Simulation summary

When iron(II) oxide (P63/mmc) is calculated with AM05, the magnetization M is 2.0 μB/atom. We ran HSE06 on Rb2FeF5 (P4/mmm) (uniaxially strained by -3% along [001]) (remark: doubtful: two programs disagree under PBEsol) and found that its computed energy band gap is 4.9 eV. We ran r2SCAN on W3CrO12 (Cm) (pressure: 5 GPa) (remark: doubtful) and found that its electron effective mass m* is 1.63 mₑ. We ran r2SCAN on Ca2Ni4AgSn3 (P-4m2) and found that its ΔHf is -0.3 eV per atom. When Cd3Sn3Se4Te2 (C2/m) is calculated with r2SCAN, the DOS near EF (about ±0.4 eV) is 0.161 states/eV per atom. When SrAuNiBiSb (P4/nmm) is calculated with SCAN, the DOS near EF (about ±0.2 eV) is 0.356 states/eV per atom. We ran PBEsol on Ta2CoSi2 (P4/mbm) and found that its ΔHf is -0.5 eV per atom. We ran PBEsol on Ba3Sr5Ti8O24 (P4/mmm) (-1.5% (110) biaxial strain) and found that its E(ε) − E(0) is 7.006 meV/atom and its mean in-plane normal stress in the tension-positive convention is -6.048 GPa. We ran PBEsol on Ti2Cu7 (C2/m) and found that its DOS near EF (about ±0.2 eV) is 0.743 states/eV per atom. We ran HSE06 on Co6PtGe4 (P3m1) (+1.5% (0001) biaxial strain) (remark: doubtful: this method may have relaxed the cell to another structure than the given one) and found that its DOS near EF (about ±0.4 eV) is 0.279 states/eV per atom, its spin polarization near the Fermi level is -12.88 %, its maximum local spin moment is 2.005 Bohr magnetons, its E(ε) − E(0) is 5.657 meV/atom and its mean in-plane normal stress in the tension-positive convention is 4.142 GPa. We ran WC on monoclinic BaBiO3 (C2/m) (+1.5% uniaxial strain along [001]) and found that its DOS near EF (about ±0.2 eV) is 0.093 states/eV per atom, its E(ε) − E(0) is 1.757 meV/atom and its uniaxial stress (tension positive) is 2.247 GPa. We ran r²SCAN+rVV10 on C6H2I2N2O (P212121) and found that its mh* (harmonic average over directions) is 1.932 mₑ. We ran r²SCAN+rVV10 on Ge8SiC7 (P3m1) (+0.8% (0001) biaxial strain) and found that its unit-cell edge length a is 2.946 Å, its c-axis length is 29.46 Å, its density is 5.199 g/cm^3, its average nearest-neighbour interatomic distance is 1.893 Å, its minimum first-shell distance around C is 1.572 Å and its d_max from C to its first coordination shell is 1.976 Å. When SbS2 (Pa-3) is calculated with r²SCAN+D4 (remark: doubtful: it includes the strain energy of another functional's geometry), the relative energy vs. the C2/m polymorph is 259.0 meV/atom. When KMn3O6 (C2/m) is calculated with CHGNet 0.3.0 (machine-learned potential), the atomic volume is 15 Å³/atom. When RuNi2Al3 (P4/mmm) is calculated with SevenNet-l3i5 (machine-learned potential), the bulk elastic modulus is 152 GPa. We ran r2SCAN on Cu12Zn3Sn (P4/mmm) and found that its unit-cell edge length a is 3.716 Å, its c-axis length is 14.47 Å, its density is 8.956 g/cm^3, its average nearest-neighbour interatomic distance is 2.564 Å, its minimum first-shell distance around Zn is 2.551 Å and its d_max from Zn to its first coordination shell is 2.628 Å. We ran PBEsol+DMFT on HgCrF6 (R-3) and found that its largest long-lived d-shell local moment in the paramagnetic state is 1.970 Bohr magnetons and its instantaneous d-shell moment (maximum over sites) is 2.212 Bohr magnetons. We ran PBEsol+SOC on Ni3In (P63/mmc) and found that its DOS near EF (about ±0.2 eV) is 1.167 states/eV per atom, its maximum local spin moment is 0.167 Bohr magnetons and its maximum absolute local orbital moment is 0.013 Bohr magnetons. We ran rVV10 on Ge2H7N3O2 (P-1) and found that its bulk elastic modulus is 16 GPa. We ran PBEsol on Ta3Hf3GeSi2 (P-62m) and found that its DOS near EF (about ±0.2 eV) is 0.542 states/eV per atom. When CrIr2Te4 (C2/m) is calculated with HSE12s, the computed energy band gap is 0.0 eV. When Cs2LiCrH6 (P-3m1) (in the ferromagnetic phase) is calculated with vdW-DF2 (remark: doubtful: it includes the strain energy of another functional's geometry), the ΔHf is -0.5 eV per atom. We ran PBEsol on Mg2MnTeO6 (P1) (uud state) and found that its average nearest-neighbour interatomic distance is 1.985 Å. When UCuP2 (P4/nmm) is calculated with AM05, the computed energy band gap is 0.0 eV. When MgCu2TiS4 (I-4) is calculated with MACE-MPA-0 (machine-learned potential), the ΔHf is -0.9 eV per atom. We ran r²SCAN+D3(BJ) on C6H12N2Te4 (P-1) and found that its computed direct gap Eg,dir is 1.014 eV. We ran MACE-MPA-0+D3(BJ) (machine-learned potential) on AlInSi2S6 (P312) and found that its bulk elastic modulus is 32 GPa. When KRhF6 (R-3) (+2% biaxial strain in the (10-10) plane) is calculated with PBEsol+SOC, the computed energy band gap is 0.0 eV. We ran WC on Nb3Al2Mo4 (P-3m1) and found that its DOS near EF (about ±0.2 eV) is 0.661 states/eV per atom. When In2Ga2PSb3 (P3m1) (-1.6% (0001) biaxial strain) is calculated with PBEsol, the E(ε) − E(0) is 5.014 meV/atom and the mean in-plane normal stress in the tension-positive convention is -1.694 GPa. We ran PBEsol on Nb4O5 (P42/nmc) (-2.4% (110) biaxial strain) and found that its atomic volume is 11 Å³/atom. When unstrained Nb4O5 (P42/nmc) is measured, the volume is 11.83 Å³/atom (diffraction).